Simulation summary

GGA-PBEsol gives NaCl-type barium oxide a bulk modulus B_0 of 78 GPa. Experimentally, BaO (Fm-3m) has a bulk modulus of 72 GPa (powder).
SCAN predicts that Co₂ScSi₂ [#139] has a calculated bandgap of 0.00 eV.
EAM (force field) predicts that β-cobalt aluminide (-2% uniaxial strain parallel to [001]) has an atomic volume of 10.8 Å^3/atom.
SCAN predicts that Ga3BP4 [P-43m] (remark: doubtful: it includes the strain energy of another functional's geometry) has an E_f of -0.33 eV/atom.
GGA-PBEsol gives TaAl [Pm-3m] a mass density of 10.58 g/cm^3, a mean nearest-neighbour distance of 2.767 Å, a lattice constant a of 3.196 Å and an average of the 8 shortest interatomic distances from the Al site of 2.767 Å.
r²SCAN gives rock-salt LaS [Fm-3m] a DOS near E_F (about ±0.2 eV) of 0.560 states/eV per atom, a mean magnitude of the group velocity on the Fermi surface of 7.147 10⁵ m/s, an arithmetic mean of the Voigt and Reuss shear moduli of 42.46 GPa, an E_VRH of 109.1 GPa, a C11 of 202.3 GPa and a C12 of 25.74 GPa.
GGA-PBEsol gives rutile tin dioxide [#136] (+1.5% equibiaxial strain in (001)) a lowest zone-center optical phonon frequency (negative if imaginary) of 115.3 cm^-1, a direction-averaged lattice contribution to the thermal conductivity at 300 K of 35.66 W/m-K, a 300 K lattice thermal conductivity (LTC) transverse to the c axis of 28.26 W/m-K, a c-axis component of the lattice thermal conductivity tensor at 300 K of 50.46 W/m-K and an orientation-averaged phonon thermal conductivity at 300 K for isotopically pure material of 37.58 W/m-K. Experiment gives unstrained SnO2 (P42/mnm) a thermal conductivity of 30.3 W/(m K) (ceramic, 311 K, 98% SnO2, bulk density 6.62 g/cm3). Experiment gives unstrained SnO2 (rutile, P42/mnm) a thermal conductivity of 55 W/(m K) (in the basal plane). Experiment gives unstrained SnO2 (tetragonal, P42/mnm) a thermal conductivity of 51.4 W/(m K) (single crystal, along c, 298 K, laser flash).
r²SCAN predicts that layered LiCoO2 [R-3m] (at 5 GPa) (remark: doubtful) has a hole effective mass (harmonic mean over directions) of 4.235 m₀.